Calculated properties

Calculations on GaAl2N3 (space group I4/mmm) (+3% uniaxial strain parallel to [100]) with revTPSS yield a volume of 9 Å³/atom.
Measurements on ZrB2 (P6/mmm) find a volume of 10.18 Å³/atom (diffraction). Calculations on AlB2-type ZrB2 (space group P6/mmm) with DFT (PBE) yield a volume of 10 Å³/atom.
In the lab, LiAlGe (F-43m) shows a volume of 17.81 Å³/atom (293 K, diffraction). With WC, we obtain for LiAlGe (space group P4/nmm) a volume of 18 Å³/atom.
Measurements on unstrained AlSb (F-43m) find a volume of 28.86 Å³/atom (diffraction). Calculations on aluminium antimonide (space group F-43m) (+1.5% uniaxial strain parallel to [001]) with DFT (PBE) yield a volume of 31 Å³/atom.
Calculations on LuLi (space group Pm-3m) with PET-MAD-S 1.6 (machine-learned potential) yield a volume of 22 Å³/atom.